Computed values

Calculations on the (001) surface of TiTaSe4 in P2/m with RPBE yield a RPBE ΔE_ads(*H) of 1.10 eV.
With r²SCAN, we obtain for the (1 -1 2) facet of triclinic Ag₅Mg₂Li₂ in #2 a specific surface energy of 0.8 J m⁻².
Calculations on the (001) surface of PdSn in Pnma with r²SCAN yield a workfunction of 4.3 eV.
With r²SCAN, we obtain for orthorhombic ReHf₃ in #71 a heat of formation of -0.2 eV/atom.
Calculations on orthorhombic Al₅Pt₃Y₂ in #72 with r²SCAN yield a magnetic moment per atom of 0.0 Bohr magnetons per atom.
Calculations on hexagonal ScRbS₂ in #194 with r²SCAN yield a mean atomic volume of 24 Å3/atom. As measured, ScRbS2 (R-3m) has a volume of 23.98 Å³/atom (293 K, diffraction).
With r²SCAN, we obtain for rhombohedral Mo₈Y₇SrF₄₈ in #148 a mean atomic volume of 18 Å3/atom.
Calculations on the (0 0 1) facet of orthorhombic AgYSrSe₃ in #63 with r²SCAN yield a specific surface energy of 0.5 J m⁻².
With r²SCAN+rVV10, we obtain for hexagonal In₃La₅Br in #193 a magnetic moment per atom of 0.0 Bohr magnetons per atom.
With r²SCAN, we obtain for the (10-10) facet of hexagonal Ga₃IrTi₂ in #194 a non-dissociative H₂ adsorption energy with the r2SCAN functional of -0.37 eV.
Calculations on the (2 1 1) facet of orthorhombic Cu₃PdLa₂ in #51 with r²SCAN yield a specific surface energy of 1.0 J m⁻².
Calculations on the (1 0 0) facet of rock salt lead polonide with r²SCAN+rVV10 yield an ionisation energy of 4.6 eV.
Calculations on the (1 1 -1) facet of monoclinic Dy₃NTe₃ in #14 with r²SCAN+rVV10 (remark: about 0.9 eV more on a face of like energy; 4f levels left out) yield an E_vac − E_CBM (semilocal DFT) of 3.72 eV and an ionization potential (semilocal DFT) of 5.12 eV.
Calculations on LiZn7Ni8O16 in R-3m with r²SCAN+U yield a K_0 of 194 GPa.
With BEEF-vdW, on RPBE's structures, we obtain for the (2 1 1) facet of tetragonal TaHf₂Si₂ in #127 an energy of adsorption E_ad of hydrogen at the BEEF-vdW level of -1.20 eV.
With r²SCAN, we obtain for hexagonal SnZr₂N in #194 a formation energy of the most stable exchange antisite pair of 3.77 eV.